Simulation summary

We ran GGA-PBE on the (010) surface of GaAlN2 [Cm] (4.8 Å film) and found that its electron affinity is 3.90 eV.

We ran GGA-PBEsol on a neutral vacant silicon site in GeSiO4 [Cmmm] (24-atom cell) (remark: doubtful: the moment doesn't fit the electron count, so bands are partly filled on this k-mesh) and found that its net spin moment of the cell is 3.656 μB and its largest spin moment on one atom is 0.307 μB.

We ran PBE0@PBE on the (10-10) surface of CsNiCl3-type CsCdBr3 (19.8 Å film) and found that its calculated band gap is 4.88 eV. When bulk CsCdBr3 (P63/mmc) is measured, the optical gap is 4.1 eV (experimental value quoted from earlier work).

When a neutral vacant magnesium site in MgZnF4 [Cmmm] (24-atom cell, from the pure elements) is calculated with LDA, the defect formation energy is 12.37 eV.

When the (11-20) surface of 2H-CuInO2 (6.7 Å film) is calculated with GGA-PBE, the ionization potential is 4.75 eV.

We ran r²SCAN on Li2PtH4 [I4/mmm] and found that its volume is 9.5 Å³ per atom.

We ran r²SCAN on the (100) surface of HfCoNiSi2 [I-4m2] (3.7 Å film) (remark: doubtful: the cells may differ in a second way, such as a distortion that only some of them made, so their differences needn't come from the stated change) and found that its density of states within about 0.2 eV of the Fermi level is 0.539 states/eV per atom.

When the (110) surface of PbSnTe2 [P4/mmm] (19.4 Å film) is calculated with PW91 (remark: doubtful: it includes the strain energy of another functional's geometry), the surface energy is 0.02 J/m².

We ran GGA-PBEsol on the (001) surface of orthorhombic NiSi [Pnma] (5.6 Å film) and found that its density of states within about 0.2 eV of the Fermi level is 0.635 states/eV per atom.

When carbon incorporated on the nitrogen sublattice (next to 6 In) in ScInYN3 [P-3m1] (5.56% C) is calculated with r2SCAN+rVV10, the net spin moment of the cell is 1 μB and the largest spin moment on one atom is 0.242 μB.

When Ni substituting for Mn in MnSb [P63/mmc] (1 in 16) is calculated with PET-OMat-S (machine-learned potential), the substitution energy is -0.26 eV.

We ran GGA-PBE on the (11-20) surface of O3-type NaRuO2 (4.7 Å film) (remark: doubtful) and found that its net moment is 0.25 μB per atom.